Computed values

TaW₂S₄Se₂ (space group P3m1, No. 156), +0.75% biaxial strain parallel to (0001) by r2SCAN => density of states N(E) averaged over approximately E_F ± 0.2 eV 0.271 states/eV per atom
TaHf₂C₂ (space group R3̄m, No. 166), fixed TaV₂C₂ cell by r2SCAN => density of states N(E) averaged over approximately E_F ± 0.2 eV 0.371 states/eV per atom
BaPdBi₂ (space group Cmcm, No. 63) by PET-MAD-S 1.6 (machine-learned potential) => lowest q = 0 optical phonon frequency ν_opt (minus sign if imaginary) 19.74 cm⁻¹
MgZnPb2P4O16 (space group C2/m) by HSE06 => computed smallest direct gap 2.822 eV
CdIn₂O₄ (space group P4̄2m, No. 111) by r2SCAN => C33 85.09 GPa, C44 29.23 GPa, Poisson's ratio (Voigt–Reuss–Hill average) 0.382
D03 Fe₃Si by MACE-MPA-0 (machine-learned potential) => Hill shear modulus 86.82 GPa, modulus of elasticity (Hill average) 227.1 GPa, C11 268.2 GPa, C12 161.3 GPa, C44 120.2 GPa, Poisson's ratio (Voigt–Reuss–Hill average) 0.308 [measured: shear modulus = 88 GPa (experimental value quoted from Rausch and Kayser), Young's modulus = 228 GPa (experimental value quoted from Rausch and Kayser), C11 = 232 GPa (single crystal, 293 K, ultrasonic), C12 = 156 GPa (single crystal, 293 K, ultrasonic), C44 = 135.55 GPa (DO3)]
CuPt-ordered In₀.₅Ga₀.₅P (space group R3m, No. 160), R3m ordering, 50% unlike pairs by GFN1-xTB (tight binding) (remark: doubtful: it includes the strain energy of another functional's geometry) => E_rel (reference: R3m ordering, 25% unlike pairs) -27.62 meV per atom
Sc₂H₂IBr₃ (space group P3m1, No. 156) by rev-vdW-DF2 => formation energy -1.5 eV atom⁻¹
PbTaNO₂ (space group P4mm, No. 99), fixed CaTaNO₂ cell by WC => orientationally averaged effective hole mass (harmonic average) 0.291 mₑ
Au (space group Fm-3m), +1.5% biaxial strain in the (111) plane by HSE06 => volume 18 Å3/atom [measured: unstrained Au (Fm-3m): volume = 16.88 Å³/atom (293 K, diffraction)]
Ge₃Sc₂Se₂Te₄ (space group R3m, No. 160) by HSE06 => computed electronic band gap 0.0 eV
NiZrO₃ (space group R3̄, No. 148) by PBEsol+DMFT => computed electronic band gap 4.5 eV
K₂Sc₂Bi₂S (space group I4/mmm, No. 139) by r²SCAN+rVV10 => formation energy -1.2 eV atom⁻¹
Ag2ZnGeSe3Te (space group Amm2) by PET-OMAD-S (machine-learned potential) => Hill shear modulus 13.08 GPa, modulus of elasticity (Hill average) 36.14 GPa, ω_max(Γ) of the simulation cell 252.7 cm⁻¹, relative energy E_rel (reference: Cm ordering) 23.03 meV per atom, Poisson's ratio (Voigt–Reuss–Hill average) 0.381, isotropic aggregate V_P 3.423 km/s
ZnIn₄P₄S (space group R3m, No. 160) by SevenNet-0 (machine-learned potential) => bulk modulus K 55 GPa
Al₄GaN₄As (space group I4̄m2, No. 119), under uniaxial strain of +1.5% in the [001] direction by r2SCAN => computed electronic band gap 0.0 eV